Calculated properties

formula; symmetry; case; method; result; measured
Be2Cd2ZnHgS6; Cm; +0.75% shear strain between [100] and [010]; r2SCAN; "lowest zone-center optical phonon frequency (negative if imaginary) 25.00 cm^-1; relative permittivity ε_r (electronic contribution, averaged over directions) 5.786; n_avg (long-wavelength limit, mean over directions) 2.405"; -
NbRhCo2; P4/mmm; -; HSE06; lowest zone-center optical phonon frequency (negative if imaginary) 160.6 cm^-1; -
Sc6TaVO2; Fm-3m; -; r2SCAN; lowest zone-center optical phonon frequency (negative if imaginary) -38.31 cm^-1; -
CaBi2ZrO6; R3; at 4.5 GPa; PBEsol; "lowest zone-center optical phonon frequency (negative if imaginary) 89.16 cm^-1; relative permittivity ε_r (electronic contribution, averaged over directions) 5.894; n_avg (long-wavelength limit, mean over directions) 2.428; optical anisotropy Δn (n_e − n_o) -0.089"; -
hexagonal Hf2Se; P6_3/mmc; -; BEEF-vdW; lowest zone-center optical phonon frequency (negative if imaginary) 70.76 cm^-1; -
orthorhombic S; Cmme; at 4 GPa; r²SCAN+D3(BJ); lowest zone-center optical phonon frequency (negative if imaginary) 101.0 cm^-1; -
W3MoS2Se6; P3m1; -0.75% biaxial strain in the (0001) plane; PET-OMat-S+D3(BJ) (machine-learned potential); lowest zone-center optical phonon frequency (negative if imaginary) 16.07 cm^-1; -
Rb2SeBr4; I4/mmm; -; HSE06; lowest zone-center optical phonon frequency (negative if imaginary) 29.84 cm^-1; -
NiAs-type BaO; P63/mmc; -1.2% uniaxial strain along [1-100]; r2SCAN; "lowest zone-center optical phonon frequency (negative if imaginary) 79.66 cm^-1; relative permittivity ε_r (electronic contribution, averaged over directions) 4.186; n_avg (long-wavelength limit, mean over directions) 2.046"; "unstrained BaO (Fm-3m): electronic permittivity 3.83; unstrained BaO (cubic, Fm-3m): refractive index 1.9841 (single crystal, at 589 nm, 298 K)"
trigonal BaBr6Ca2; P-31m; -; PET-OMat-S (machine-learned potential); lowest zone-center optical phonon frequency (negative if imaginary) 23.80 cm^-1; -
BaMgZrSe4; P4/nbm; -; PBEsol; "lowest zone-center optical phonon frequency (negative if imaginary) 32.45 cm^-1; relative permittivity ε_r (electronic contribution, averaged over directions) 5.484; n_avg (long-wavelength limit, mean over directions) 2.342; optical anisotropy Δn (n_e − n_o) -0.086"; -
cubic GaIrRhZn; F-43m; -; HSE06; lowest zone-center optical phonon frequency (negative if imaginary) 173.5 cm^-1; -